{"formula": "NiClI", "sg": "R3m", "xc": "HSE06 hybrid DFT", "computed band gap [eV]": 2.0}
{"formula": "PtPdSi2", "sg": "Pmc21", "case": "(010) surface, 6.0 Å film", "xc": "DFT (PBE)", "computed band gap [eV]": 0.0}
{"formula": "TiS2", "sg": "I-42d", "case": "(110) surface, 9.5 Å film", "measured": "bulk TiS2 (C6, P-3m1): optical gap = 0.7 eV (298 K, Ti1+xS2, x near 0)", "xc": "DFT (PBEsol)", "computed band gap [eV]": 1.2}
{"formula": "STeW", "sg": "P63mc", "case": "2D form, number of layers: 1", "xc": "DFT (PBE)", "computed band gap [eV]": 1.3}
{"formula": "ordered Cd0.5Zn0.5Se", "sg": "R3m", "measured": "Cd0.5Zn0.5Se (alloy, F-43m): band gap = 2.1 eV (experimental value quoted from Adachi's 2009 compilation)", "xc": "HSE06@PBE", "computed band gap [eV]": 1.4}
{"formula": "Ru", "case": "thin (111)-oriented layer, about 11 Å thick, with rhodium in place of the outermost ruthenium", "xc": "DFT (PBE)", "computed band gap [eV]": 0.0}
{"formula": "ordered Mg0.5Cd0.5Te", "sg": "P3m1", "case": "(11-20) slab, film 6.9 angstroms in thickness", "xc": "HSE06@PBE", "computed band gap [eV]": 2.9}
{"formula": "ZnSc2S4", "sg": "Fd-3m", "measured": "optical gap = 2.1 eV (at 300 K, by optical measurement)", "xc": "DFT (PBEsol)", "computed band gap [eV]": 0.4}
{"formula": "AsMgNa", "sg": "P4/nmm", "case": "(001) slab, film 14.4 angstroms in thickness", "xc": "HSE03", "computed band gap [eV]": 1.5}
{"formula": "Li3PSe4", "sg": "I-42m", "case": "(100) slab, film 6.0 angstroms in thickness", "xc": "DFT (PBE)", "computed band gap [eV]": 1.9}
{"formula": "GeSi5", "sg": "C2/m", "xc": "DFT-LDA", "computed band gap [eV]": 0.4}
{"formula": "Al", "case": "thin (110)-oriented layer, about 7 Å thick, with indium in place of the outermost aluminum", "xc": "r2SCAN meta-GGA", "computed band gap [eV]": 0.0}
{"formula": "Zr2CN", "sg": "P4/mmm", "case": "(110) surface, 6.9 Å film", "xc": "DFT (PBE)", "computed band gap [eV]": 0.0}
{"formula": "Fe", "case": "(110) film, about 8 Å thick, with Co for the outermost Fe", "xc": "WC", "computed band gap [eV]": 0.0}
{"formula": "Si4TaTi2Zr", "sg": "Pm", "xc": "revTPSS", "computed band gap [eV]": 0.0}
{"formula": "BaO6SrTi2", "sg": "P4/mmm", "measured": "Ba0.5Sr0.5TiO3 (alloy, Pm-3m): optical gap = 3.2 eV (film, spin-coated at 8000 rpm on Si(100), annealed 850 C, reflectance Tauc plot)", "xc": "HSE06 hybrid DFT", "computed band gap [eV]": 3.3}